First-principles data

- SiCO4, slab cut parallel to the (010) plane, thickness ≈ 8 Å, indices referred to the ordered cell: HSE calculated minimum direct band gap 7.590 eV
- GeCrTe3, Sb substituting for Ge in a sheet, 1 in 6: GGA-PBE (remark: doubtful: it includes the strain energy of another functional's geometry) ΔE_sub 0.3 eV
- Fe6PbBi (space group P-6m2, no. 187): PET-OMat-S (machine-learned potential) atomic volume 16 Å³/atom
- Cd4TeSe3 (space group P-43m): GGA-PBE crystal density 5.389 g/cm3, ⟨d_NN⟩ 2.717 angstrom, cell length a 6.307 angstrom, mean separation ⟨d⟩ between tellurium and its 4 closest neighbors 2.821 angstrom, mean separation ⟨d⟩ between selenium and its 4 closest neighbors 2.702 angstrom
- LaCu2Pt3 (space group Cmmm, no. 65): PET-OMat-S (machine-learned potential) shear sound speed (polycrystalline) 2.017 km s⁻¹, Debye temperature (elastic) 258.5 K
- Li2TaNbO6 (space group R-3), (11-20) surface, 5.2 Å film: GGA-PBE electron affinity (EA) 3.0 eV
- ordered In0.5Ga0.5Sb (space group P3m1, no. 156), (11-20) surface, film 4.5 angstroms in thickness: GGA-PBE valence band maximum below the vacuum level 4.9 eV
- ordered Ga0.2Al0.8As (space group Imm2, no. 44), substitutional Ge on the As site (next to 3 Al and 1 Ga), 20% Ge substitution: DFT-LDA cell length a 3.951 angstrom, length of lattice vector b 20.05 angstrom, c lattice constant 5.700 angstrom, avg. dopant–NN distance (4 neighbors) 2.464 angstrom, change in average atomic volume 0.723 %
- Sn4GeSeTe4 (space group Cm, no. 8), neutral vacancy on the Sn sublattice (site 3 of 4), supercell size: 30 atoms, reference: pure elements: LAK (remark: doubtful: it includes the strain energy of another functional's geometry) E_f -0.5 eV
- Si2CGe (space group R3m, no. 160), (11-20) surface, film 5.0 angstroms in thickness: DFT-LDA ⟨d_NN⟩ 1.983 angstrom, geometric slab thickness excluding atomic radii 4.643 angstrom, shortest nearest-neighbor distance 1.792 angstrom
- InGa5As6 (space group P31m), (10-10) surface, 18.2 Å film: GGA-PBEsol electron affinity (EA) 4.1 eV
- AgGaAsBr (space group Cc, no. 9): SevenNet-0 (machine-learned potential) formation energy -0.3 eV per atom
- CdHgZnS3 (space group Imm2, no. 44): Stillinger-Weber (force field) lowest ω_opt(Γ) (< 0 if imaginary) 66.54 cm^-1
- Ni3Sn (space group P6_3/mmc, no. 194), (0001) surface, film 10.5 angstroms in thickness: GGA-PBE (remark: doubtful: it includes the strain energy of another functional's geometry) surface formation energy 1.3 J/m^2
- PbHgSeTe (space group P6_3mc, no. 186): PBE+D3 calculated bandgap 0.5 eV
- ScSbSeTe2 (space group R3m, no. 160), atomically thin sheet, 3L: optB88-vdW (remark: doubtful) work function φ 5.9 eV
- CsCl-type LiAg, (110) surface, film 6.7 angstroms in thickness: r2SCAN+D3(BJ) surface formation energy 1.0 J/m^2
- Ba2NaAgCu2O4 (space group P-1, no. 2), substitutional Pd on the Cu site (6-fold site), site fraction 1/6: PET-OMat-S (machine-learned potential) ΔE_sub 0.9 eV
- TaWMoN3 (space group R3, no. 146): revTPSS electronic density of states near the Fermi level (within about 0.4 eV) 0.485 states/eV per atom
- InGaAlAs3 (space group Imm2, no. 44), neutral Al-on-Ga antisite defect, 30-atom supercell: GGA-PBEsol calculated largest gap near E_F 0.569 eV, calculated highest occupied to lowest unoccupied eigenvalue gap 0.569 eV
- antiferrodistortive SrTiO3: GGA-PBE atomic volume 12 Å³/atom; vs measured: volume = 11.84 Å³/atom (diffraction)
- CdS (space group P6_3/mmc, no. 194), (10-10) surface, film 9.9 angstroms in thickness: GGA-PBEsol surface formation energy 0.5 J/m^2
- Nb2CAl MAX phase (space group P63/mmc), neutral Nb vacancy, 32-atom cell: r2SCAN+SOC electronic density of states near the Fermi level (within about 0.4 eV) 0.368 states/eV per atom
- cubic K2SnCl6: GGA-PBEsol atomic volume 27 Å³/atom; vs measured: volume = 27.64 Å³/atom (diffraction)
- ordered Mg0.4Zn0.6O (space group R3m, no. 160): r2SCAN+rVV10 formation energy -2.1 eV per atom
- CaPd2As2, slab cut parallel to the (100) plane, about 9 Å thick, orientation given in the ordered crystal's axes, with phosphorus in place of the outermost arsenic: WC (remark: doubtful) electronic density of states near the Fermi level (within about 0.2 eV) 0.507 states/eV per atom
- Zr2Ti2CrN5 (space group Immm, no. 71), (010) surface, film 4.4 angstroms in thickness: GGA-PBEsol calculated bandgap 0.0 eV
- Ir3PtAg4 (space group P-6m2, no. 187): PET-OMat-S (machine-learned potential) modulus of rigidity (Hill average) 60.99 GPa, Young's modulus E in the Hill approximation 164.7 GPa, C11 338.5 GPa, C12 153.3 GPa, C13 105.5 GPa, C33 266.3 GPa
- ordered Hf0.5Zr0.5C (space group P4/mmm, no. 123), (110) surface, film 4.6 angstroms in thickness: DFT-LDA work function φ 3.3 eV
- Li3Ga2 (space group R-3m, no. 166): PW91 electronic density of states near the Fermi level (within about 0.4 eV) 0.179 states/eV per atom
- VMoN2 (space group P-3m1, no. 164), (10-10) surface, film 7.2 angstroms in thickness: PET-OMAD-S (machine-learned potential) surface formation energy 2.1 J/m^2
- AuAgHg2 (space group Pmm2), Pd substituting for Au, under -1.5% of biaxial strain in the (001) plane (on the ordered crystal's own axes), 12.5% Pd: GGA-PBE electronic density of states near the Fermi level (within about 0.4 eV) 0.309 states/eV per atom